When α-tantalum hemicarbide in P-3m1, trigonal is calculated with optB86b-vdW (remark: doubtful: it includes the strain energy of another functional's geometry), the formation energy is -0.66 eV per atom. When it is measured, the formation enthalpy is -51 kcal/mol, or -0.737 eV/atom (298 K).
When a (0001)-oriented surface of gray antimony (Sb) (3.7 Å thin film) is calculated with PET-OMAD-S (machine-learned potential), the surface energy is 0.22 J/m².
When WMoTe2S2 in P3m1, trigonal is calculated with HSE06, the calculated band gap is 0.87 eV.
We ran PBEsol on neutral antisite Ge on the Si sublattice in SnGe4Si in P3m1, trigonal (supercell of 24 atoms) and found that its density of states within about 0.4 eV of the Fermi level is 0.085 states/eV per atom.
We ran SCAN on Al3Ga3P2As3Sb in Cm, monoclinic and found that its hole mass (harmonic mean over directions) is 0.232 m_e.
We ran WC on In2Ga2P2SbAs in Cm, monoclinic and found that its calculated band gap is 0.00 eV.
When WReS3Te in P21/m is calculated with r²SCAN+rVV10, the lattice constant a is 5.675 Å, the lattice constant b is 3.199 Å and the lattice constant c is 13.20 Å.
We ran PBEsol on a neutral Ti vacancy in PbCaTi2O6 in Pmm2, orthorhombic (supercell of 30 atoms) and found that its mean outward shift of the defect site's first shell of neighbours is 0.265 Å and its largest shift of a host atom is 1.187 Å.
We ran LAK on Cs3Y3N2 in P-62m and found that its density of states within about 0.4 eV of the Fermi level is 0.815 states/eV per atom.
We ran HSE06@PBE on the (100) β-gallium oxide surface in C2/m, monoclinic (18.2 Å thin film) and found that its electron affinity is 4.75 eV. Experiment gives the (100) surface of Ga2O3 (C2/m) an electron affinity of 4 eV (single crystal, (100) face, photoemission spectroscopy).
We ran r2SCAN on a neutral Al vacancy (site 1 of 5) in InAl5N6 in Cm, monoclinic (36-atom cell, μi = μi(pure element)) and found that its formation energy is 9.23 eV.
When a neutral Al vacancy (site 4 of 8) in Al8P7As in R3m, rhombohedral (supercell of 48 atoms) is calculated with PBE (remark: doubtful: the moment doesn't fit the electron count, so bands are partly filled on this k-mesh), the calculated widest gap near the Fermi level is 0.842 eV and the calculated gap between filled and empty levels is 0.000 eV.
We ran GFN1-xTB (tight binding) on a neutral Se vacancy (next to 3 Nb) in WNbS2Se2 in P3m1, trigonal (supercell of 24 atoms) and found that its density of states within about 0.4 eV of the Fermi level is 0.485 states/eV per atom.
When the (100) Sc3Ga2N5 surface in C2/m, monoclinic (10.4 Å thin film) is calculated with LDA, the electron affinity is 4.14 eV.
We ran PBE+D3(BJ) on the (0001) hcp lanthanum surface in P63/mmc, hexagonal (9.1 Å thin film) (remark: doubtful: it includes the strain energy of another functional's geometry) and found that its surface energy is 0.98 J/m².
We ran LDA on the (110) surface of zinc-blende GaP in F-43m (7.7 Å film) and found that its surface energy is 1.00 J/m². As measured, it has a surface energy of 0.94 J/m² ((110) face, fracture energy, fracture experiments).
When a sheet of monoclinic InSe in C2/m (2 layers) is calculated with PBE0@PBE, the electron affinity is 3.34 eV. Experimentally, InSe (layered, R3m) has an electron affinity of 4.45 eV (few layers).
We ran PBE on the (11-20) surface of CSi3 in R3m (5.1 Å film) (remark: doubtful: it includes the strain energy of another functional's geometry) and found that its surface energy is 0.97 J/m².
We ran PBEsol on Ba2NbSnO6 in P4/mmm, tetragonal and found that its volume is 14.3 Å³ per atom.
We ran PBE on the (11-20) In2Al3As5 surface in R3m, rhombohedral (4.1 Å thin film) and found that its electron affinity is 3.44 eV.
We ran PET-OMat-S (machine-learned potential) on FePtNi6 in Fm-3m, cubic and found that its bulk modulus is 185 GPa.
We ran PET-OMAD-S (machine-learned potential) on Hf2CN in P4/mmm and found that its energy of mixing from HfN and HfC in the Fm-3m structure is -77.65 meV/atom.
We ran r²SCAN+D3(BJ) on a vanadium substitutional on Mo (site 2 of 4) in Mo4S3Se5 in P3m1, trigonal (1 out of 12) and found that its lattice constant a is 3.254 Å, its lattice constant c is 25.32 Å, its mean distance from the doped site to its 6 nearest neighbours is 2.416 Å and its change in volume per atom is -0.635 %.
We ran LDA on gamma-CuTi-type TiAg and found that its volume is 16.2 Å³ per atom. Measurements on TiAg (P4/mmm) find a volume of 17.17 Å³/atom (diffraction).